Calculated properties

PET-OMat-S (machine-learned potential) predicts that rutile hafnium oxide (remark: without LO-TO splitting) has an ω_max(Γ) of 775 cm⁻¹. When HfO2 (P21/c) is measured, the highest zone-centre phonon is 773 cm⁻¹ (Raman scattering).
PBE predicts that hexagonal CsMgCl3 (P63/mmc) (remark: without LO-TO splitting) has an ω_max(Γ) of 362 cm⁻¹.